| compound | symmetry | experiment | method | remark | result |
|---|---|---|---|---|---|
| cubic SrF2 | Fm-3m | longitudinal speed of sound = 5.435 km/s (fluorite), transverse speed of sound = 2.852 km/s (260 K, Hill average of single-crystal elastic constants), Debye temperature = 380 K | PBEsol | - | longitudinal speed of sound 5.22 km/s; transverse speed of sound 2.81 km/s; Debye temperature 372 K |
| NbF<sub>5</sub> (niobium fluoride) | #12 | volume = 14.72 Å³/atom (diffraction) | BLYP | it relaxed far from the starting structure | volume 72.8 Å³ per atom |
| β-MnS | - | - | PBE0 | - | TO phonon at Γ 279 cm⁻¹ |
| stannite-type Cu<sub>2</sub>ZnGeSe<sub>4</sub> | - | volume = 21.73 Å³/atom (diffraction) | PBE | - | volume 22.6 Å³ per atom |
| pyrite-type RhSe2 | Pa-3 | - | BLYP | - | spin moment of Rh 0.00 μB |
| BaIn2O4 | P21/c | - | RPBE | - | energy of formation -1.70 eV per atom |
| C14 ScMn2 | P63/mmc | - | optB86b-vdW | - | energy of formation -0.19 eV per atom |
| α-Na<sub>3</sub>PS<sub>4</sub> | - | band gap = 4.05 eV (powder, UV-vis diffuse reflectance) | HSE06+D3 | - | calculated band gap 3.29 eV |
| rock-salt FeO | - | ordered moment = 4.03 μB (for Fe, for the composition Fe₀.₉₉O, at 8 K, by neutron diffraction, on a powder) | rev-vdW-DF2 | - | spin moment of Fe 3.32 μB |
| hambergite (Be<sub>2</sub>(BO<sub>3</sub>)(OH)) | - | - | PBEsol | - | electronic permittivity 2.69 |
| orthoferrite TmFeO<sub>3</sub> | - | - | HSE06+D3 | in its own antiferromagnetic order; 4f moments left out | net moment 0.00 μB per atom |
| rock-salt BaO | Fm-3m | refractive index = 1.883 (extrapolated to infinite wavelength) | BLYP | of the electrons alone, at long wavelengths | refractive index 2.00; birefringence 0.000 |